Simulation summary

| crystal | symmetry | case | method | cell volume per atom [Å3/atom] | experiment |
|---|---|---|---|---|---|
| C2H4N2O2 | P21/c | at 1.5 GPa | PET-OMAD-S+D3(BJ) (machine-learned potential) | 7.8 | C2H4N2O2 (P21/c) at ambient pressure: volume 9.30 Å³/atom (diffraction) |
| orthorhombic IrNb5 | Cmmm, orthorhombic | at 4 gigapascals | MACE-MPA-0 (machine-learned potential) | 17.1 | - |